## tetragonal RbLi2F3 [I4/mmm, no. 139]
HSE06 results
calculated electronic band gap: 9.29 eV

## chalcopyrite magnesium germanium phosphide, at 1.5 GPa
PBEsol results
cell volume per atom: 21.5 Å³/atom

## tetragonal Na2BaSrP2 [P-4m2, no. 115]
N12 results
electron effective mass m*: 0.23 m_0

## Lu4CS3 [I4/mmm]
optB86b-vdW results
electronic density of states near the Fermi level (within about 0.2 eV): 0.280 states/eV per atom

## orthorhombic calcium indate [Cmcm, no. 63], +1.5% biaxial strain in the (100) plane
HSE06 results
remark: without LO-TO splitting
top zone-centre optical mode: 612 cm-1

## cubic CaTiO3 [Pm-3m]
HSE06 results
density: 3.978 g/cm3
mean distance to the closest neighbouring atom: 2.080 Å
unit-cell edge length a: 3.843 Å
⟨d⟩ from the Ti site to its 6 NNs: 1.921 Å
expt.: a = 3.81 Å (perovskite (E2_1), indexed as cubic perovskite type); CaTiO3 (orthorhombic, Pnma): density = 4.1 g/cm³

## Mn3HgTe4 [P1], +1.5% uniaxial strain along [010]
PET-OMat-S (machine-learned potential) results
frequency of the highest optical mode at Γ in the computed cell: 179.4 cm-1

## rhombohedral Al2AsSb [R3m, no. 160]
B3PW91 results
calculated minimum direct band gap: 1.734 eV

## tetragonal silver cadmium iodide [I-42m, no. 121], +1.2% biaxial strain in the (100) plane
GFN1-xTB (tight binding) results
calculated minimum direct band gap: 2.719 eV

## orthorhombic WTiSiN [Pmm2, no. 25]
PET-MAD-S 1.6 (machine-learned potential) results
cell volume per atom: 12.7 Å³/atom

## cubic hafnium disulfide [Fd-3m, no. 227]
PET-OMAD-S (machine-learned potential) results
Voigt–Reuss–Hill shear modulus: 29.35 GPa
Hill-averaged Young's modulus: 72.21 GPa
elastic stiffness c11: 73.02 GPa
elastic stiffness c12: 30.40 GPa
elastic stiffness c44: 36.36 GPa
frequency of the highest optical mode at Γ in the computed cell: 326.5 cm-1

## rhombohedral Ga4NP2As [R3m, no. 160]
SevenNet-l3i5 (machine-learned potential) results
E_form: -0.23 eV atom⁻¹

## hexagonal W4VC5 [P-6m2, no. 187]
r2SCAN-L results
cell volume per atom: 10.3 Å³/atom

## δ′-Ti2N [I41/amd], -3% biaxial strain in the (100) plane
GFN1-xTB (tight binding) results
softest optical mode frequency at q = 0 (negative if unstable): 196.1 cm-1

## trigonal Ge4S3SeTe4 [P3m1, no. 156]
BEEF-vdW results
cell volume per atom: 26.6 Å³/atom

## tetragonal Ag5F4Br [I4/m, no. 87]
r2SCAN results
E_form: -1.03 eV atom⁻¹

## orthorhombic Cd4BeSe2Te3 [Imm2, no. 44]
PET-OMat-S (machine-learned potential) results
softest optical mode frequency at q = 0 (negative if unstable): 29.99 cm-1

## orthorhombic Rh2CdHg3 [Cmmm, no. 65]
PBEsol results
softest optical mode frequency at q = 0 (negative if unstable): 67.40 cm-1

## tetragonal AgCuCdSiSe4 [I-4, no. 82], +3.6% uniaxial strain along [110], other dimensions held
SevenNet-0 (machine-learned potential) results
strain energy: 7.519 meV/atom
uniaxial stress σ (positive in tension): 2.636 GPa

## Sr3Ca3Pt3Ag2Au [C2], -1.2% biaxial strain in the (100) plane
r2SCAN results
cell volume per atom: 25.9 Å³/atom

## monoclinic Cs2RbKCl2F2 [P2/m, no. 10]
optPBE-vdW results
electron effective mass m*: 0.46 m_0

## hexagonal vanadium monoselenide [P6_3/mmc, no. 194], -1.6% biaxial strain in the (0001) plane
LDA results
remark: not the ground state
cell volume per atom: 15.8 Å³/atom
expt.: unstrained VSe (P63/mmc): volume = 16.59 Å³/atom (diffraction)

## hexagonal Pt3InSb [P-6m2, no. 187], on the lattice of Ni3InSb
r2SCAN results
mean distance to the closest neighbouring atom: 2.477 Å
⟨d⟩ from the Pt site to its 11 NNs: 2.671 Å

## monoclinic Ga2B2AsPSb2 [C2, no. 5]
PBEsol results
K_0: 88 GPa

## trigonal Cd2ZnSSe2 [P3m1, no. 156]
LAK results
remark: doubtful: it includes the strain energy of another functional's geometry
E_form: -0.88 eV atom⁻¹

## cubic trimolybdenum phosphide [Pm-3n, no. 223]
LDA results
cell volume per atom: 13.9 Å³/atom
expt.: Mo3P (I-42m): volume = 14.46 Å³/atom (173 K, diffraction)

## hexagonal Hf2ZrAl6 [P6/mmm, no. 191]
PET-OMat-S (machine-learned potential) results
elastic stiffness c44: 77.72 GPa
VRH Poisson's ratio: 0.268
longitudinal sound velocity v_l (polycrystalline): 5.472 km/s
isotropic aggregate V_S: 3.082 km/s
Debye temperature derived from elastic moduli: 390.9 K

## orthorhombic Ca3SeC3 [Cmmm, no. 65]
optB86b-vdW results
cell volume per atom: 20.8 Å³/atom

## NaLiZrSe3 [C2/m], +0.8% biaxial strain in the (001) plane
r2SCAN results
remark: without LO-TO splitting
top zone-centre optical mode: 277 cm-1

## cubic RhPt [Pm-3m, no. 221]
optB88-vdW results
E_form: 0.18 eV atom⁻¹

## hexagonal FeGa2Si [P6_3/mmc, no. 194], -2.4% biaxial strain in the (0001) plane
vdW-DF3-opt1 results
cell volume per atom: 13.2 Å³/atom

## tetragonal In2Sc2Zr [I4/mmm, no. 139]
AM05 results
E_form: -0.16 eV atom⁻¹